| crystal | symmetry | system | expt. | method | remark | enthalpy of formation [eV per atom] |
|---|---|---|---|---|---|---|
| GaAlPSb | No. 25 | - | - | DFT (LDA) | doubtful: it includes the strain energy of another functional's geometry | -0.25 |
| PbZnSeTe | R3m | - | - | DFT-PBEsol | - | -0.32 |
| Pt₂PdNiGe₄ | No. 6 | - | - | vdW-DF-cx | - | -0.38 |
| Pb3HfZr2O9 | Cmmm | - | - | DFT-r2SCAN | - | -2.75 |
| VCr₃N₄ | No. 47 | - | - | PBE+rVV10L | not the ground state; doubtful: it includes the strain energy of another functional's geometry | -0.63 |
| ordered Hf₀.₅Zr₀.₅N | No. 164 | - | - | DFT (LDA) | - | -2.16 |
| TaWS₃Te | No. 156 | - | - | PET-OMAD-S (machine-learned potential) | doubtful: it includes the strain energy of another functional's geometry | -0.79 |
| ScAg₂ | No. 139 | - | - | PET-OMAD-S (machine-learned potential) | - | -0.33 |
| ordered AlSe₀.₅S₀.₅ | - | ultrathin sheet | - | r²SCAN+D3(BJ) | - | -0.88 |
| Ge2BiGaTe5 | P3m1 | - | - | SevenNet-l3i5 (machine-learned potential) | doubtful: it includes the strain energy of another functional's geometry | -0.15 |
| Sn₂PNCl₂ | - | ultrathin sheet | - | MACE-MPA-0 (machine-learned potential) | - | -0.22 |
| ordered Hf₀.₅Ti₀.₅O₂ | No. 4 | - | HfTiO4 (orthorhombic alpha-PbO2 type, disordered, Pbcn): formation enthalpy -2034 kJ/mol (powder, 298 K, oxide-melt solution calorimetry with tabulated oxide enthalpies) | DFT-PBEsol | - | -3.35 |